Calculated properties

## rhombohedral Fe₂Co₃LiO₈ [R3̄m]
r²SCAN+U results
volume: 9.4 Å³/atom

## triclinic PbBaP₂Se₆ [P1̄]
r²SCAN+rVV10 results
formation energy: -0.80 eV/atom

## trigonal PdZnTeO₆ [P312]
r2SCAN results
density: 6.54 g/cm³
energy above competing phases: -9 meV/atom
cohesive energy: 3.76 eV/atom

## tetragonal Co₄ScB₄ [P4₂/nmc]
PBE results
volume: 9.3 Å³/atom

## LaAuAl2Ge [I4mm]
PBE results
volume: 20.9 Å³/atom

## Heusler PbMnRh₂
PBE results
volume: 16.4 Å³/atom
experiment: volume = 15.41 Å³/atom (diffraction)

## monoclinic Pt₃Li₄O₈ [C2/m]
r2SCAN results
Bader charge of O: -1.04 e

## Cs2LuO2F [Cmcm]
HSEsol results
calculated band gap: 4.06 eV